DFT results

Within HSE06, a Ni atom occupying an Ir lattice site in LaTa2Ir2 (I4/mmm, tetragonal) (10% Ni) is found to have a DOS within ~0.4 eV of EF of 0.514 states/eV per atom.
W2TiMoSi4 (Pmm2, orthorhombic) was studied in HISS, where its DOS within ~0.4 eV of EF equals 0.321 states/eV per atom.
LaRh3 (C2/m) was studied in r2SCAN, where its DOS within ~0.4 eV of EF equals 0.925 states/eV per atom.
Within r2SCAN+D3(BJ), a neutral Zr vacancy in HfZrSe3Te (P-3m1, trigonal) (36-atom cell) is found to have a DOS within ~0.4 eV of EF of 0.123 states/eV per atom.
Within r2SCAN+SOC, a P atom occupying a C lattice site (site 1 of 2) in Nb4AlC3 (P6_3/mmc, hexagonal) (16.7% P) is found to have a DOS within ~0.4 eV of EF of 0.406 states/eV per atom.
An In atom occupying a Sn lattice site in Zr5Sn3Si (P6_3/mcm, hexagonal) (1 in 12) was studied in r2SCAN, where its DOS within ~0.4 eV of EF equals 0.584 states/eV per atom.
Within r2SCAN+rVV10, a Fe atom occupying a W lattice site in WSnS4 (Cm, monoclinic) (1 in 6) is found to have a DOS within ~0.4 eV of EF of 0.288 states/eV per atom, a spin polarization P close to the Fermi level of 0.72 %, a total magnetic moment per cell of 0.366 μ_B and a largest local spin magnetic moment μ_spin of 1.906 μ_B.
Within PBEsol, Y3Zn11 (C2/m) is found to have a DOS within ~0.4 eV of EF of 0.462 states/eV per atom.
Within r2SCAN, an Ag atom occupying an Au lattice site in LaAu2ZnGa (I-4m2, tetragonal) (1 in 10) is found to have a DOS within ~0.4 eV of EF of 0.570 states/eV per atom.
Within rVV10, a Co atom occupying a Ti lattice site in 1T-TiSe2 (1 in 9) is found to have a DOS within ~0.4 eV of EF of 0.369 states/eV per atom.
Al4Ti3C6 (R-3m, rhombohedral) was studied in HSE06, where its DOS within ~0.4 eV of EF equals 0.107 states/eV per atom.
ZrAuIn (P6_3mc, hexagonal) was studied in HSE06, where its DOS within ~0.4 eV of EF equals 0.231 states/eV per atom.
Within SCAN+rVV10, a Zr atom occupying a Ca lattice site in CaYAuSn (F-43m, cubic) (12.5% Zr) is found to have a DOS within ~0.4 eV of EF of 0.416 states/eV per atom.
Within r2SCAN+SOC, a Ta atom occupying a Nb lattice site (14-fold site) in Nb6CP2 (C2/m, monoclinic) (1 in 18) is found to have a DOS within ~0.4 eV of EF of 0.429 states/eV per atom.
Within HSE06, inverse Heusler Fe2CoGe (remark: doubtful: the run may have ended in a false, metastable or unconverged electronic or spin state) is found to have a DOS within ~0.4 eV of EF of 0.588 states/eV per atom, a spin polarization P close to the Fermi level of -60.93 % and a largest local spin magnetic moment μ_spin of 3.085 μ_B.
Ru2NiCuAl4 (Cm, monoclinic) was studied in HSE12s, where its DOS within ~0.4 eV of EF equals 0.211 states/eV per atom.
Ca4Nb4Sn3Ge (Amm2, orthorhombic) was studied in HISS, where its DOS within ~0.4 eV of EF equals 0.447 states/eV per atom.
A Sn atom occupying a Mg lattice site in Mg2LaPt2 (P2/m, monoclinic) (1 in 12) was studied in HSE06, where its DOS within ~0.4 eV of EF equals 0.429 states/eV per atom.
An I atom occupying a Se lattice site in Rh2AgSe4 (I4_1/amd, tetragonal) (1 in 16) was studied in TM, where its DOS within ~0.4 eV of EF equals 0.467 states/eV per atom.
A neutral C vacancy in Al2C (P6_3/mmc, hexagonal) (54-atom cell) was studied in r2SCAN, where its DOS within ~0.4 eV of EF equals 0.151 states/eV per atom.
Within r2SCAN+rVV10, antiperovskite Co4N is found to have a DOS within ~0.4 eV of EF of 0.865 states/eV per atom, a spin polarization P close to the Fermi level of -78.37 % and a largest local spin magnetic moment μ_spin of 2.107 μ_B. Experiment gives Co4N (Pm-3m) an ordered moment of 1.48 μB (film, for Co, 300 K, XMCD).
Within r2SCAN, neutral Hf on the In site in Hf2InN (R3m, rhombohedral) (28-atom cell) is found to have a DOS within ~0.4 eV of EF of 0.402 states/eV per atom.
Within rev-vdW-DF2, Ta2Nb2V3C7 (R-3m, rhombohedral) is found to have a DOS within ~0.4 eV of EF of 0.468 states/eV per atom.
Within r2SCAN, a vanadium atom occupying a Mo lattice site (site 2 of 4) in TiMo7 (P4/mmm, tetragonal) (1 in 28) is found to have a DOS within ~0.4 eV of EF of 0.543 states/eV per atom.
Within r2SCAN+SOC, neutral Sn on the Zn site in BaCaZn2Sn2 (P-3m1, trigonal) (24-atom cell) is found to have a DOS within ~0.4 eV of EF of 0.225 states/eV per atom.
Within optB86b-vdW, a Ta atom occupying an Y lattice site in Mg2Y (I4_1/amd, tetragonal) (1 in 8) is found to have a DOS within ~0.4 eV of EF of 0.968 states/eV per atom.
Within r2SCAN+D3(BJ), a Na atom occupying a Ca lattice site (next to 12 Au and 2 Ca) in Ca2Au3Bi (P6/mmm, hexagonal) (1 in 12) (remark: doubtful) is found to have a DOS within ~0.4 eV of EF of 0.342 states/eV per atom.
Within optB86b-vdW, In substituting for Zn in Ag9Zn2Ga (P4/mmm) (1 in 4) is found to have a DOS within ~0.4 eV of EF of 0.303 states/eV per atom.
Within vdW-DF-cx, Mo2Ru3Si3Ge2 (P2/m, monoclinic) is found to have a DOS within ~0.4 eV of EF of 0.628 states/eV per atom.
CaYAgCu (F-43m, cubic) was studied in HSE06, where its DOS within ~0.4 eV of EF equals 0.625 states/eV per atom.
Within r2SCAN, SrPd2Bi (Pna2_1, orthorhombic) is found to have a DOS within ~0.4 eV of EF of 0.314 states/eV per atom.
Ca4YSe5 (I4/mmm, tetragonal) was studied in SOGGA, where its DOS within ~0.4 eV of EF equals 0.182 states/eV per atom.